DFT results

Ba2ZrSnO6 in Fm-3m was studied in optB88-vdW (remark: doubtful: it includes the strain energy of another functional's geometry), where its formation energy from the elements equals -3.20 eV per atom.
When AlScO3 (Pnma) is measured, the volume is 9.30 Å³/atom (diffraction). Within DFT-PBEsol, AlScO3 (aluminum scandium oxide) in #156 is found to have a volume per atom of 11.1 Å3/atom.
When MnAlF5 (Cmcm) is measured, a = 3.584, b = 9.854, c = 9.537 Å (diffraction, on the paper's own axes). MnAlF5 (manganese aluminum fluoride) in #63 was studied in PBE+U, where its lattice parameter a equals 3.633 Å, its lattice parameter b equals 10.03 Å and its c equals 9.694 Å.
CaMn3PtO6 (calcium manganese platinum oxide) in #167 was studied in PBE+U, where its max. atomic spin moment ms equals 4.600 μB.
GeSiO4 in #65 was studied in PET-OMAD-S (machine-learned potential), where its volume per atom equals 8.6 Å3/atom.
Heusler MnFe2Al was studied in AM05, where its average vF equals 1.221 10⁵ m/s and its max. atomic spin moment ms equals 2.319 μB.
Within DFT-PBEsol, RbAgS (rubidium silver sulfide) in #129 (in the RbNaS lattice) is found to have an electron effective mass of 0.17 m_e.
Within DFT (LDA), In2Ga2SSe3 in #156 (+2.4% (0001) biaxial strain) is found to have a computed min. direct gap of 0.250 eV.
GeSi4C in #44 (+2% [001] uniaxial strain, lateral dimensions fixed) was studied in DFT (LDA), where its DOS within ~0.2 eV of EF equals 0.061 states/eV per atom, its strain energy Es equals 4.004 meV per atom and its σ (uniaxial, tension positive) equals 3.840 GPa.
Within r²SCAN+rVV10, ScCl3 (scandium chloride) in #148 is found to have an orientationally averaged effective hole mass (harmonic average) of 1.528 m_e.
ZrMoCN in #156 (strained +3% in shear between [0001] and [11-20]) was studied in DFT-PBEsol, where its DOS within ~0.2 eV of EF equals 0.690 states/eV per atom, its average vF equals 3.245 10⁵ m/s, its strain energy Es equals 5.465 meV per atom and its shear stress τ equals 5.045 GPa.
Measurements on Ge2Sb2Te5 (trigonal, P-3m1) find a density of 6.441 g/cm³ (X-ray density). Within DFT-PBEsol, Ge2Sb2Te5 in #2 (P-1 ordered phase, 50% dissimilar pairs) is found to have a ρ of 6.344 g cm⁻³, a nearest-neighbor distance averaged over all atoms of 2.873 Å, a lattice parameter a of 7.336 Å, a lattice parameter b of 7.340 Å and a c of 11.20 Å.
A two-dimensional structure of NiBr2 (nickel bromide) was studied in DFT-PBE, where its E_vac − E_CBM equals 5.17 eV.
Sn2Mo3Ge5 (tin molybdenum germanide) in #119 was studied in PET-OMat-S (machine-learned potential) (remark: without LO-TO splitting), where its highest phonon wavenumber at q = 0 (without LO–TO splitting) equals 370 cm^-1.
Sc2InGaO6 (scandium indium gallium oxide) in #187 was studied in DFT-PBE, where its lattice parameter a equals 3.446 Å, its c equals 12.04 Å, its ρ equals 4.965 g cm⁻³ and its nearest-neighbor distance averaged over all atoms equals 2.056 Å.
MgZnO2 (magnesium zinc oxide) in #26 was studied in DFT-PBEsol (remark: without LO-TO splitting), where its highest phonon wavenumber at q = 0 (without LO–TO splitting) equals 549 cm^-1.
Zn5S4Te in #119 was studied in DFT-PBEsol, where its electron effective mass equals 0.15 m_e.
NbMo3S7Se in #6 (-1.5% (001) biaxial strain) was studied in rev-vdW-DF2, where its DOS within ~0.4 eV of EF equals 0.323 states/eV per atom, its strain energy Es equals 7.223 meV per atom and its mean biaxial stress (tension positive) equals -3.958 GPa.
WMo2VSe8 in P-6m2 (+1% biaxial strain in the (0001) plane) was studied in r²SCAN+rVV10, where its net magnetic moment μ equals 0.08 μB per atom.
Within DFT-PBEsol, MgCdZn2O4 (magnesium cadmium zinc oxide) in #8 (+1.5% strain applied along the [010] axis) is found to have a volume per atom of 12.9 Å3/atom.
ScGaAl2N4 (scandium gallium aluminum nitride) in #156 (+1.5% (0001) biaxial strain) was studied in PET-MAD-S 1.6 (machine-learned potential), where its volume per atom equals 11.8 Å3/atom.
When Ni (Fm-3m) is measured, the saturation moment per atom is 0.604 μB (extrapolated to 0 K). γ-Ni was studied in WC, where its net magnetic moment μ equals 0.64 μB per atom.
Experimentally, Ti (P6/mmm) has a = 4.625, c = 2.813 Å (ω, hP2, metastable, decompressed). Within DFT-PBEsol, omega-phase Ti (remark: doubtful) is found to have a c of 2.793 Å.
Pb3Ti2SnO9 (lead titanium tin oxide) in #8 was studied in DFT-PBEsol, where its volume per atom equals 12.8 Å3/atom.